{"formula": "wurtzite indium monoantimonide", "measured": "InSb (zincblende, F-43m): highest zone-centre phonon 179.6 cm⁻¹ (300 K, polarized micro-Raman)", "xc": "PBEsol", "remark": "without LO-TO splitting", "highest phonon wavenumber at q = 0 (without LO–TO splitting) [cm-1]": 174}
{"formula": "Ga3In2N4Sb", "sg": "Imm2, orthorhombic", "xc": "r2SCAN", "remark": "without LO-TO splitting", "highest phonon wavenumber at q = 0 (without LO–TO splitting) [cm-1]": 669}
{"formula": "magnesium zinc oxide (MgZn2O3)", "sg": "I-4m2, tetragonal", "case": "-2.25% isotropic strain within the (110) plane", "xc": "PBEsol", "remark": "without LO-TO splitting", "highest phonon wavenumber at q = 0 (without LO–TO splitting) [cm-1]": 579}
{"formula": "FrAgCu2Se2", "sg": "C2/m", "case": "+1% biaxial strain in the (010) plane", "xc": "PBEsol", "remark": "without LO-TO splitting", "highest phonon wavenumber at q = 0 (without LO–TO splitting) [cm-1]": 332}
{"formula": "francium potassium bromide (FrK4Br5)", "sg": "Immm, orthorhombic", "case": "uniaxially strained by +1.2% along [010]", "xc": "r2SCAN", "remark": "without LO-TO splitting", "highest phonon wavenumber at q = 0 (without LO–TO splitting) [cm-1]": 141}
{"formula": "Nb3Co2In3 intermetallic", "sg": "P-62m, hexagonal", "xc": "PBEsol", "remark": "without LO-TO splitting", "highest phonon wavenumber at q = 0 (without LO–TO splitting) [cm-1]": 215}
{"formula": "β-barium fluorozirconate", "case": "-1.5% isotropic strain within the (001) plane", "xc": "PET-OMat-S (machine-learned potential)", "remark": "without LO-TO splitting", "highest phonon wavenumber at q = 0 (without LO–TO splitting) [cm-1]": 536}
{"formula": "Sc2BaSnO6", "sg": "R3", "xc": "r2SCAN", "remark": "without LO-TO splitting", "highest phonon wavenumber at q = 0 (without LO–TO splitting) [cm-1]": 684}
{"formula": "Ca2OTe", "sg": "P4/nmm, tetragonal", "xc": "PBEsol", "remark": "without LO-TO splitting", "highest phonon wavenumber at q = 0 (without LO–TO splitting) [cm-1]": 419}
{"formula": "NiS2 (nickel disulphide)", "sg": "Pnnm, orthorhombic", "case": "in the unit cell of NiSe2", "measured": "unstrained NiS2 (Pa-3): highest zone-centre phonon 490 cm⁻¹ (Raman)", "xc": "PET-OMat-S (machine-learned potential)", "remark": "without LO-TO splitting", "highest phonon wavenumber at q = 0 (without LO–TO splitting) [cm-1]": 378}
{"formula": "LaIn2BiTe4", "sg": "P2/m", "case": "+3.6% biaxial strain in the (001) plane, other dimensions held", "xc": "LDA", "remark": "without LO-TO splitting", "highest phonon wavenumber at q = 0 (without LO–TO splitting) [cm-1]": 128}
{"formula": "lanthanum iridium aluminum boride (LaIr2Al2B)", "sg": "P4/mmm, tetragonal", "xc": "MACE-MPA-0 (machine-learned potential)", "remark": "without LO-TO splitting", "highest phonon wavenumber at q = 0 (without LO–TO splitting) [cm-1]": 531}
{"formula": "lutetium manganese nickel silicide (Lu2Mn3NiSi4)", "sg": "C222, orthorhombic", "xc": "MACE-MPA-0 (machine-learned potential)", "remark": "without LO-TO splitting", "highest phonon wavenumber at q = 0 (without LO–TO splitting) [cm-1]": 363}
{"formula": "CrCo2In intermetallic", "sg": "Fm-3m, cubic", "xc": "SevenNet-l3i5 (machine-learned potential)", "remark": "without LO-TO splitting", "highest phonon wavenumber at q = 0 (without LO–TO splitting) [cm-1]": 207}
{"formula": "ordered Sc0.75In0.25N", "sg": "I4/mmm, tetragonal", "xc": "r2SCAN", "remark": "without LO-TO splitting", "highest phonon wavenumber at q = 0 (without LO–TO splitting) [cm-1]": 531}
{"formula": "GeS2 (germanium disulphide)", "sg": "Pnnm, orthorhombic", "xc": "vdW-DF2", "remark": "without LO-TO splitting", "highest phonon wavenumber at q = 0 (without LO–TO splitting) [cm-1]": 417}
{"formula": "strontium barium silicide (SrBaSi)", "sg": "P42/mmc, tetragonal", "xc": "r2SCAN", "remark": "without LO-TO splitting", "highest phonon wavenumber at q = 0 (without LO–TO splitting) [cm-1]": 212}
{"formula": "Rb2Ag2HfS4", "sg": "C222", "xc": "r2SCAN", "remark": "without LO-TO splitting", "highest phonon wavenumber at q = 0 (without LO–TO splitting) [cm-1]": 368}
{"formula": "AuAgCu2", "sg": "P4/mmm", "xc": "PBEsol", "remark": "without LO-TO splitting", "highest phonon wavenumber at q = 0 (without LO–TO splitting) [cm-1]": 211}
{"formula": "L10 AuCu", "case": "uniaxially strained by -0.8% along [001]", "xc": "HSE06", "remark": "without LO-TO splitting", "highest phonon wavenumber at q = 0 (without LO–TO splitting) [cm-1]": 186}
{"formula": "ZnGa2GeN4", "sg": "I-42m, tetragonal", "xc": "r2SCAN", "remark": "without LO-TO splitting", "highest phonon wavenumber at q = 0 (without LO–TO splitting) [cm-1]": 734}
{"formula": "scandium aluminum nitride (Sc2AlN3)", "sg": "I4/mmm, tetragonal", "case": "uniaxially strained by +1.5% along [001]", "xc": "GAM", "remark": "without LO-TO splitting", "highest phonon wavenumber at q = 0 (without LO–TO splitting) [cm-1]": 665}
{"formula": "I (elemental iodine)", "sg": "P2/c, monoclinic", "case": "biaxially strained by +2% in the (001) plane, cell otherwise fixed", "measured": "unstrained I (Cmce): highest zone-centre phonon 189.7 cm⁻¹ (Raman spectroscopy)", "xc": "LDA", "remark": "without LO-TO splitting", "highest phonon wavenumber at q = 0 (without LO–TO splitting) [cm-1]": 149}
{"formula": "NiAs-type titanium(II) selenide", "case": "-2% isotropic strain within the (11-20) plane", "xc": "HISS", "remark": "without LO-TO splitting", "highest phonon wavenumber at q = 0 (without LO–TO splitting) [cm-1]": 314}